Simulation summary

orthorhombic K2TeS2 (Cmc2_1, No. 36) was studied in DFT (LDA), where its calculated band gap equals 0.91 eV. Within DFT-r2SCAN, tetragonal HfTa2WO10 (P4mm, No. 99) (sheared by +5.4% between the [110] and [001] axes) is found to have a calculated band gap of 2.22 eV. Within BLYP, hexagonal PtSn is found to have a calculated band gap of 0.00 eV. Measurements on it find a band gap of 0 eV (B8_1, a metal, no gap). Na2Mg2PSb (P4mm) was studied in GW (G0W0@r2SCAN), where its calculated band gap equals 1.87 eV. Within DFT-HSE06, tetragonal Cs2MgH4 (I4/mmm, No. 139) (ε_[100] = -0.8%, uniaxial) is found to have a calculated band gap of 3.95 eV. hexagonal lithium chloride (P6_3/mmc, No. 194) was studied in LDA (VWN), where its calculated band gap equals 5.25 eV. Experimentally, LiCl (Fm-3m) has a band gap of 9.5 eV (approximate, exciton absorption not clearly separated, optical absorption). Within LC-ωPBE, monoclinic Fr2Tl2I3Br (Pm, No. 6) (ε_[001] = -2%, uniaxial) is found to have a calculated band gap of 8.25 eV. Within DFT-HSE06, Ruddlesden-Popper strontium orthotitanate (I4/mmm, No. 139) (sheared by +3.6% between the [110] and [001] axes) is found to have a calculated band gap of 3.50 eV. Experiment gives unstrained Sr2TiO4 (Ruddlesden-Popper n=1 layered perovskite, tetragonal, I4/mmm) a band gap of 3.33 eV (powder, UV-Vis diffuse reflectance). tetragonal Pt2AuIn (P4/mmm, No. 123) was studied in r2SCAN+SOC, where its calculated band gap equals 0.00 eV. Within HISS, rhombohedral Cd2Hg2ZnS5 (R3m, No. 160) is found to have a calculated band gap of 1.60 eV. Within DFT-r2SCAN, monoclinic RbTaSCl4 (C2, No. 5) ((010) in-plane biaxial strain of +1%) is found to have a calculated band gap of 2.85 eV. Within DFT-HSE06, rhombohedral Al5P3Sb2 (R3m, No. 160) is found to have a calculated band gap of 0.79 eV.